Computed values

Compound  Space group  Case  lab value  Functional  Remark  Result
Li2CrBr4  C2/m  constrained to the Li2CrCl4 lattice  -  HSE06  -  net magnetic moment μ 0.00 Bohr magnetons per atom
ScSeTe  P-1  -  -  DD-RSH-CAM  -  calculated Eg (direct) 1.360 eV
weberite-type La3TaO7  Cmcm  -  -  SevenNet-l3i5 (machine-learned potential)  -  formation enthalpy -3.39 eV/atom
Pb2Sn2HgTe5  P1  -  -  GGA-PBEsol  -  density ρ 7.946 g/cm3; mean NN distance 3.094 Å; cell length a 6.286 Å; b lattice parameter 7.700 Å; c-axis length 7.715 Å; ⟨d⟩ from the Pb site to its 6 NNs 3.181 Å
ZnFeO2  Pmmm  -  -  r²SCAN  -  DOS near EF (about ±0.4 eV) 0.437 states/eV per atom; highest spin moment of any atom 3.565 μB
FeCoMn  Pnma  ε_[010] = +2%, uniaxial  -  TM  -  DOS near EF (about ±0.4 eV) 1.292 states/eV per atom
Ti12Cu3Ni  I4/mmm  ε_[110] = +2%, uniaxial  -  GGA-PBEsol  -  DOS near EF (about ±0.4 eV) 1.061 states/eV per atom; strain-induced change in total energy 2.076 meV atom⁻¹; σ (uniaxial, tension positive) 2.096 GPa
lanthanum aluminate  P21/m  -  LaAlO3 (Pm-3m): volume = 11.08 Å³/atom (diffraction)  GAM  -  mean atomic volume 14.5 Å³/atom
ordered Sb2.5P3As0.5Ga  R3m  -  -  GGA-PBEsol  -  density ρ 4.306 g/cm3; mean NN distance 2.509 Å; cell length a 3.787 Å; c-axis length 94.00 Å; ⟨d⟩ from the Sb site to its 4 NNs 2.846 Å
SrYAgSe3  Cmcm  -  -  HSE06  doubtful: it includes the strain energy of another functional's geometry  formation enthalpy -1.72 eV/atom
Ga3In3P2Sb4  Cm  +3% biaxial strain in the (001) plane, other dimensions held  -  r²SCAN  -  calculated band gap 0.00 eV
Cs2NaFeBr6  Fm-3m  -  -  PET-OMat-S (machine-learned potential)  not the ground state  GH 7.70 GPa; Hill-averaged Young's modulus 20.23 GPa; second-order elastic constant C11 28.94 GPa; second-order elastic constant C12 12.73 GPa; second-order elastic constant C44 7.44 GPa; νH 0.314
RbNa2P  R3m  -  -  HSE06  -  mean atomic volume 32.6 Å³/atom
CsRbSnI6  P4/nmm  -  -  PET-OMat-S (machine-learned potential)  -  Γ-point frequency of the computational cell's topmost phonon branch 151.0 1/cm
FeRu3  I4/mmm  -  -  r²SCAN+rVV10  not the ground state  formation enthalpy 0.18 eV/atom
wurtzite cadmium telluride  P63mc  shear strain of +1.5% between the [0001] and [11-20] directions  unstrained CdTe (zincblende, F-43m): electron mass = 0.11 m_e (300 K)  GLLB-SC  -  electron band mass 0.08 m_0
AsNS2F6  C2/m  -  -  rev-vdW-DF2  -  mean atomic volume 15.6 Å³/atom
CeNiAs2  P4/nmm  -  -  GGA-PBEsol  -  mean atomic volume 18.3 Å³/atom
ordered SrCd0.5Zn0.5OS  P3m1  -  -  rVV10  -  second-order elastic constant C13 45.32 GPa; second-order elastic constant C33 87.81 GPa; second-order elastic constant C44 28.63 GPa; νH 0.311; polycrystalline P-wave velocity 4.743 km/s; transverse acoustic velocity vT in polycrystalline form 2.483 km/s
Be2Mg3SSe4  I-4m2  -  -  r²SCAN  -  softest optical mode frequency at q = 0 (negative if unstable) 49.27 1/cm
Ta3Mn2Ni  Cmmm  -  -  MACE-MPA-0 (machine-learned potential)  -  mean atomic volume 14.3 Å³/atom
Nb10Si7  P-31m  -  -  PET-OMat-S (machine-learned potential)  -  mean atomic volume 16.2 Å³/atom
PdAgZnAl  P-43m  -  -  AM05  -  DOS near EF (about ±0.4 eV) 0.285 states/eV per atom
C12H12N2O2  P-1  at 3 GPa  -  B3PW91  -  calculated band gap 2.29 eV